PBE predicts that rhombohedral Li2NbSbO6 (R3, rhombohedral) (remark: doubtful) has a hole conductivity effective mass (directional harmonic mean) of 2.134 m_0.
PET-OMat-S (machine-learned potential) predicts that monoclinic ordered Si0.5Ge2.5N4 (Cc, monoclinic) (biaxial ε_∥ = -1.6%, (001) plane) has an energy relative to the unstrained structure of 7.164 meV per atom and a mean in-plane normal stress in the tension-positive convention of -5.829 GPa.
Measurements on unstrained LaH2 (Fm-3m) find a volume of 15.09 Å³/atom (diffraction). PET-OMAD-S (machine-learned potential) predicts that cubic LaH2 (under uniaxial strain of +1.5% in the [001] direction) has a V/N of 15 Å³ per atom.
PBE predicts that rhombohedral VNb2TaC4 (R3m, rhombohedral) (under uniaxial strain of +1% in the [0001] direction) has a N(E) within ~0.2 eV of E_F of 0.408 states/eV per atom, an energy relative to the unstrained structure of 1.402 meV per atom and a stress along the uniaxial loading direction (positive for tension) of 4.357 GPa.
PBEsol predicts that tetragonal Ni2SeO (P4/mmm, tetragonal) (under 7.5 GPa) has a N(E) within ~0.2 eV of E_F of 0.850 states/eV per atom and an average v_F of 4.721 10⁵ m/s.
PBE predicts that AlB2-type CrB2 (under 4 GPa) has a free-carrier plasma energy in the c direction of 6.356 eV, a ρ_0λ averaged over transport directions of 6.302 10⁻¹⁶ Ω m², a product of resistivity and electron mean free path in the ab plane of 6.982 10⁻¹⁶ Ω m² and a ρ_0 × λ (∥ c) of 5.274 10⁻¹⁶ Ω m².
rigid-ion Morse (force field) gives SnSiO4 (P2) a V/N of 16 Å³ per atom.
HSE06@PBE predicts that H4CaMgO4 (C2/m) has a theoretical band gap of 5.9 eV.